Calculated properties

CHGNet 0.3.0 (machine-learned potential) predicts that L12 Ni3Fe ((001) plane strained biaxially by +2.4%) has a volume per atom of 11.1 Å3/atom. Measurements on unstrained Ni3Fe (Pm-3m) find a volume of 11.14 Å³/atom (diffraction).

DFT (PBEsol) predicts that Co2Ag3Cu (space group P2/m) (at 3 GPa) has an a-axis length of 4.720 angstrom, a b-axis length of 2.639 angstrom, a cell parameter along the c axis of 6.564 angstrom, a density of 10.27 g/cc, a mean nearest-neighbor separation of 2.567 angstrom and a minimum first-shell distance around Co of 2.455 angstrom.

PBE+rVV10L predicts that hexagonal NbPBr (space group P-6m2, #187) (remark: doubtful) has a density of states within about 0.2 eV of the Fermi energy of 0.398 states/eV per atom.

MACE-MPA-0 (machine-learned potential) predicts that cubic Ag2CoSn (space group Fm-3m, #225) has a volume per atom of 17.4 Å3/atom.

DFT (PBEsol) predicts that NiAs-type PtSn has a density of 13.01 g/cc, a mean nearest-neighbor separation of 2.731 angstrom, an a-axis length of 4.124 angstrom, a cell parameter along the c axis of 5.441 angstrom and a Sn-site bond length averaged over the 6 nearest neighbours of 2.742 angstrom. As measured, PtSn (P63/mmc) has a density of 13.18 g/cm³ (niggliite, nickeline group) and a = 4.111, c = 5.446 Å (niggliite).

DFT (PBEsol) predicts that tetragonal SnCoPF (space group P4/mmm, #123) has a longitudinal sound velocity v_l (polycrystalline) of 4.549 km s⁻¹, a shear sound speed (polycrystalline) of 2.218 km s⁻¹ and a Debye temperature from elastic constants of 290.6 K.

DFT (PBEsol) predicts that Pb3SSeTe (space group P3m1) has a ΔE_f of -0.48 eV per atom.

DFT (PBEsol) predicts that Mg5ZnO6 (space group Cmmm) has a volume per atom of 9.4 Å3/atom.

r2SCAN+rVV10 gives orthorhombic ScNbZr2F6 (space group Amm2, #38) (pressurized to 1.5 GPa) a volume per atom of 13.6 Å3/atom.

DFT (PBEsol) gives Cu3ZnO4 (space group Cmmm) a spin polarization near the Fermi level of -25.05 %.

r2SCAN+D3(BJ)-ATM predicts that Ru2Cl3Br3 (space group Pm) (-0.5% biaxial strain in the (001) plane) (remark: doubtful) has a density of states within about 0.4 eV of the Fermi energy of 0.540 states/eV per atom.

DFT (PBE) predicts that tetragonal Ga2AlP3 (space group I-4m2, #119) has a K_0 of 79 GPa.

DFT (PBE) predicts that tetragonal ordered Sr0.5Ba0.5TiO3 (space group P4/mmm, #123) has a calculated band gap of 1.74 eV. Experimentally, Sr0.5Ba0.5TiO3 (alloy, Pm-3m) has an optical gap of 3.2 eV (film, spin-coated at 8000 rpm on Si, annealed at 850 C, Tauc plot from reflectance).

r2SCAN meta-GGA gives cubic dinickel silicide (space group Fm-3m, #225) (in the Pd2Si lattice) a density of states within about 0.2 eV of the Fermi energy of 0.572 states/eV per atom, an average electron speed at the Fermi level of 5.212 10⁵ m/s, a spin polarization near the Fermi level of 26.35 %, an isotropic shear modulus μ (Hill approximation) of 33.16 GPa, a Young's modulus E in the Hill approximation of 81.38 GPa and an elastic stiffness coefficient c11 of 84.50 GPa. Experiment gives unstrained Ni2Si (Pnma) a Young's modulus of 160.88 GPa.

PET-OMat-S (machine-learned potential) gives zinc-blende InP (space group F-43m) (+2% biaxial strain in the (001) plane) an E_strain of 5.183 meV atom⁻¹ and a mean in-plane stress (negative in compression) of 1.569 GPa.

HSE06@PBE predicts that trigonal ordered In0.75Ga0.125Al0.125N (space group P3m1, #156) (-1.5% axial strain in the [0001] direction) has a calculated band gap of 1.38 eV.

rev-vdW-DF2 gives monoclinic MnPtS4 (space group P2/m, #10) a largest local magnetic moment (spin contribution) of 2.776 Bohr magnetons.

DFT (PBE) predicts that rhombohedral PbLa2TiO6 (space group R-3, #148) (remark: without LO-TO splitting) has a highest Γ-point phonon frequency of 618 cm⁻¹.

DFT (PBE) gives 2H-germanium (sheared by +1.5% between the [1-100] and [0001] axes) a frequency of the lowest Γ-point optical mode (negative values denote imaginary frequencies) of 52.05 cm⁻¹.

DFT (PBE) predicts that NiZnSn8 (space group C222) (-0.75% biaxial strain in the (100) plane) has a volume per atom of 24.7 Å3/atom.

revPBE predicts that monoclinic Nb2VRe (space group P2/m, #10) (remark: doubtful: it includes the strain energy of another functional's geometry) has a ΔE_f of -0.12 eV per atom.

SCAN predicts that trigonal Pt2Co3AgAl6 (space group P-3m1, #164) has a density of states within about 0.4 eV of the Fermi energy of 0.215 states/eV per atom, a spin polarization near the Fermi level of 7.92 % and a largest local magnetic moment (spin contribution) of 1.493 Bohr magnetons.

DFT (PBE) gives tetragonal BaCu2O2 (space group I4_1/amd, #141) (remark: without LO-TO splitting) a highest Γ-point phonon frequency of 582 cm⁻¹.

PBE+U gives tetragonal La2Y2Ni3O10 (space group I4/mmm, #139) a volume per atom of 11.8 Å3/atom.